According to SevenNet-0 (machine-learned potential), monoclinic O8PbSiSn2 (P2) has a volume of 11.6 Å³/atom.

At the DFT-r2SCAN level, CoN (F-43m) (-1.2% uniaxial strain along [111]) shows a volume of 9.4 Å³/atom.

At the PET-OMat-S (machine-learned potential) level, monoclinic C4Nb3Ta (C2/m) shows a volume of 11.4 Å³/atom.

According to DFT (LDA), AlGaO3 (R3c) (+1% uniaxial strain along [0001]) has a volume of 8.9 Å³/atom.

At the SevenNet-l3i5 (machine-learned potential) level, hexagonal Cu2La (P6/mmm) shows a volume of 20.7 Å³/atom. Experimentally, it has a volume of 20.81 Å³/atom (diffraction).

According to PET-OMAD-S (machine-learned potential), trigonal AlAs2Nb (P3m1) (under 12 GPa) has a volume of 17.9 Å³/atom.

At the DFT-PBEsol level, cubic Ba2CoMoO6 (Fm-3m) shows a volume of 12.8 Å³/atom. In experiments on Ba2CoMoO6 (Fm-3m), the volume is 13.22 Å³/atom (diffraction).

At the rev-vdW-DF2 level, NbHfSTe3 (P3m1) shows a volume of 26.3 Å³/atom.

At the DFT-r2SCAN level, cubic perovskite barium germanate (under 4 GPa) shows a volume of 11.8 Å³/atom.

According to MACE-MPA-0 (machine-learned potential), rutile FeF2 (P42/mnm) (+1% biaxial strain in the (001) plane) has a volume of 13.1 Å³/atom. Experimentally, unstrained FeF2 (P42/mnm) has a volume of 12.16 Å³/atom (diffraction).

At the PBE+U level, monoclinic AsCoO5Pb (C2/m) shows a volume of 15.2 Å³/atom.

At the DFT-PBEsol level, rhombohedral CdF6Sn (R-3) shows a volume of 15.2 Å³/atom. In experiments on CdF6Sn (R-3), the volume is 15.06 Å³/atom (diffraction).

According to SevenNet-0 (machine-learned potential), tetragonal CuPTe2 (P-4m2) has a volume of 26.2 Å³/atom.

According to PET-OMat-S (machine-learned potential), orthorhombic Hg4PbS5 (Imm2) (under biaxial strain of -1% in the (100) plane) has a volume of 28.4 Å³/atom.

At the DFT-r2SCAN level, trigonal MgO2Zn (P3m1) (under biaxial strain of +3% in the (0001) plane) shows a volume of 12.0 Å³/atom.

At the DFT-PBE level, CdMgHg2STe3 (Pm) shows a volume of 33.3 Å³/atom.

According to PBE+U, rhombohedral CoO6YZn3 (R3m) has a volume of 12.5 Å³/atom.

According to DFT-PBE, tetragonal Fe2P2Sr (I4/mmm) has a volume of 16.7 Å³/atom.

According to EAM (force field), rhombohedral AlCu (R-3m) (remark: doubtful: it relaxed to a cell whose proportions differ from the given one's by over 8%) has a volume of 14.4 Å³/atom. In experiments on AlCu (C2/m), the volume is 14.03 Å³/atom (diffraction).

According to DFT-PBE, tetragonal Br4IRb5 (P4/mmm) (under 1.5 GPa) has a volume of 39.2 Å³/atom.

At the PBE+U level, trigonal BaO8P2V2 (P-3) shows a volume of 16.3 Å³/atom.

At the PET-OMat-S (machine-learned potential) level, hexagonal KMg7 (P-6m2) shows a volume of 26.5 Å³/atom.

At the DFT-r2SCAN level, monoclinic yttrium niobate (P21) (under biaxial strain of -3% in the (001) plane) shows a volume of 11.6 Å³/atom. When unstrained YNbO4 (C2/c) is measured, the volume is 12.22 Å³/atom (diffraction).

According to DFT-r2SCAN, tetragonal F6MgPb (P4/mmm) (under 3 GPa) has a volume of 16.9 Å³/atom. In experiments on F6MgPb (R-3) at ambient pressure, the volume is 13.88 Å³/atom (diffraction).